AMSET without the carriers' screening of phonons (r²SCAN's bands fitted to HSE06's, with spin-orbit coupling) gives MgCd2Te3 [Cc, #9] a Fröhlich scattering fraction for holes in the impurity-free crystal at 900 K of 93 %, an AMSET peak σS² along the most favorable axis divided by σS² along the least favorable axis at equal p-type doping and 900 K of 1.2, a peak thermoelectric power factor (PF) for holes along the most favorable axis calculated with AMSET at 900 K of 11.8 μW/(cm K²), a p-type conductivity at p = 10¹⁹ cm⁻³ and 900 K (AMSET) of 15 S/cm and a hole drift mobility μ computed using AMSET at a carrier density of 10¹⁹ cm⁻³ and 900 K of 9 cm²/(V s).
the bands' velocities (r²SCAN, with PBEsol's spin-orbit correction) gives TiV4W [F-43m] a Drude plasma frequency calculated with r2SCAN of 2.99 eV.
HSE06 hybrid DFT predicts that MgIn2F8 [C2/m, #12] has a calculated Eg^dir of 6.43 eV.
r2SCAN meta-GGA predicts that MgMo2O4 [I-4m2] has an elastic shear modulus of 67 GPa and an elastic modulus (E) of 177 GPa.
r2SCAN meta-GGA gives ScSn2 [I41/amd] an E_form of -0.47 eV/atom.
Experimentally, BAs (F-43m) has a density of 5.22 g/cm³ (zincblende, 300 K). GGA-PBEsol gives cubic BAs [F-43m] a density ρ of 5.25 g/cm³ and an energy relative to competing phases of 61 meV per atom.
Experiment gives CuGaS2 (I-42d) a volume of 18.72 Å³/atom (diffraction). r2SCAN meta-GGA gives chalcopyrite CuGaS2 [I-42d] a volume of 18.6 Å³ per atom.
r2SCAN meta-GGA gives GaMo4Te4Se4 [F-43m] a density ρ of 6.86 g/cm³, an energy relative to competing phases of -15 meV per atom and a cohesive energy Ec of 3.97 eV/atom.
r2SCAN meta-GGA predicts that CuCd2GaS4 [Cm, #8] has a density ρ of 4.46 g/cm³, an energy relative to competing phases of 76 meV per atom and a cohesive energy Ec of 3.27 eV/atom.
Boltzmann equation in PET-MAD, on a structure that the potential relaxed and DFT didn't gives MgAl2SiN4 [Pmn2_1, #31] (temperature: 300) an off-diagonal fraction κOD/κL at 300 K (phonon Boltzmann transport, MLFF) of 0.30 %, a four-phonon scattering fraction for heat-carrying phonons at 300 K (BTE, MLIP) of 1.9 %, a κ-weighted median phonon MFP (MLIP, BTE, 300 K) of 224.7 nm, a MLIP lattice thermal conductivity in the a direction at 300 K from the phonon BTE of 88.39 W/m-K, a lattice thermal conductivity along the b axis at 300 K from the Boltzmann transport equation with a machine-learning potential of 95.07 W/m-K and a c-axis phonon thermal conductivity κph at T = 300 K (Boltzmann transport equation, MLFF) of 94.82 W/m-K.
strained cells' levels (r²SCAN, without spin-orbit coupling) gives Li2GeS3 [Cmc2_1, #36] a deformation potential Ξ of the conduction band of 2.0 eV.
r2SCAN meta-GGA predicts that CdNpO4 [Cmmm, #65] has a net magnetization of 0.00 μ_B/atom.
r2SCAN meta-GGA predicts that B2 ScAl [Pm-3m] has a volume of 19.1 Å³ per atom.
r²SCAN+rVV10 gives a (0001)-oriented AlB2 surface [P6/mmm, #191] a work function φ of 4.89 eV.
r2SCAN meta-GGA predicts that KLi4Pb8 [I4/mmm, #139] has an E_form of -0.25 eV/atom.
HSE06 hybrid DFT predicts that Y3PdO [Pnma, #62] has a calculated E_gap of 0.00 eV.